{"formula": "ordered Si0.5Ge0.5O2", "sg": "I41md", "xc": "PBE0@PBE", "computed smallest direct gap [eV]": 5.883}
{"formula": "ordered Ge0.5SiSn0.5C", "sg": "Imm2", "xc": "MACE-MPA-0 (machine-learned potential)", "remark": "doubtful: it relaxed to a cell whose proportions differ from the given one's by over 8%; without LO-TO splitting", "highest zone-center phonon frequency [cm-1]": 699}
{"formula": "La4ZrSi2O12", "sg": "R-3", "case": "-1.6% biaxial strain parallel to (0001)", "xc": "SevenNet-l3i5+D3(BJ) (machine-learned potential)", "volume [Å³/atom]": 11.6}
{"formula": "WGeSi2O8", "sg": "C2/m", "case": "under uniaxial strain of -0.5% in the [010] direction", "xc": "DFT (PBEsol)", "lattice constant a [Å]": 8.732, "lattice constant b [Å]": 5.788, "lattice constant c [Å]": 4.365, "density [g/cm³]": 6.636, "mean distance to the nearest neighbour [Å]": 1.824, "shortest distance from W to its first shell of neighbours [Å]": 1.966}
{"formula": "Ga2NP", "sg": "P-6m2", "xc": "rev-vdW-DF2", "density [g/cm³]": 3.777, "mean distance to the nearest neighbour [Å]": 2.095, "lattice constant a [Å]": 3.629, "lattice constant c [Å]": 7.109, "mean distance from the Ga site to its 3 nearest neighbours [Å]": 2.095}
{"formula": "SnSi2Ge3", "sg": "Imm2", "xc": "DFT (PBEsol)", "volume [Å³/atom]": 23.5}
{"formula": "Ba2AlTaO6", "sg": "Fm-3m", "xc": "MACE-MPA-0 (machine-learned potential)", "remark": "without LO-TO splitting", "highest zone-center phonon frequency [cm-1]": 742}
{"formula": "ordered Hf0.5Zr0.5NbO4", "sg": "P-4m2", "case": "(001)-plane biaxial strain: +3%, cell clamped out of plane", "xc": "DFT (LDA)", "computed band gap [eV]": 0.00}
{"formula": "inverse perovskite LiBaH3", "xc": "DFT (LDA)", "formation energy [eV/atom]": -0.68}
{"formula": "LaTeCl", "sg": "P4/nmm", "case": "-2.4% uniaxial strain along [110]", "xc": "DFT (r2SCAN)", "hole mass (harmonic mean over directions) [m_e]": 0.539, "energy relative to the unstrained cell [meV/atom]": 5.441, "uniaxial stress, positive in tension [GPa]": -2.542}
{"formula": "Fe4Se3F5", "sg": "Cmcm", "xc": "DFT (r2SCAN)", "remark": "not the ground state", "net magnetic moment [μB/atom]": 1.31}
{"formula": "1T-PdSe2", "sg": "P-3m1", "case": "under 3 GPa pressure", "xc": "DFT (PBEsol)", "volume [Å³/atom]": 18.6, "measured": "PdSe2 (Pbca) at ambient pressure: volume 21.20 Å³/atom (diffraction)"}
{"formula": "ZrGe2N4", "sg": "R3m", "case": "under uniaxial strain of +1.5% in the [0001] direction", "xc": "DFT (PBEsol)", "volume [Å³/atom]": 11.4}
{"formula": "Hf8N5", "sg": "P-4m2", "case": "under uniaxial strain of +3.6% in the [001] direction", "xc": "DFT (r2SCAN)", "lattice constant a [Å]": 4.451, "lattice constant c [Å]": 9.467, "density [g/cm³]": 13.26, "mean distance to the nearest neighbour [Å]": 2.219, "shortest distance from Hf to its first shell of neighbours [Å]": 2.199, "longest distance from Hf to its first shell of neighbours [Å]": 2.445}
{"formula": "Ru2Ni", "sg": "P-3m1", "xc": "vdW-DF-C09", "remark": "doubtful: it includes the strain energy of another functional's geometry", "formation energy [eV/atom]": 0.15}
{"formula": "orthorhombic tridymite (SiO2)", "sg": "C2221", "case": "under uniaxial strain of -1.5% in the [010] direction", "xc": "non-SCC DFTB (tight binding)", "energy relative to the unstrained cell [meV/atom]": 0.667, "uniaxial stress, positive in tension [GPa]": -0.963}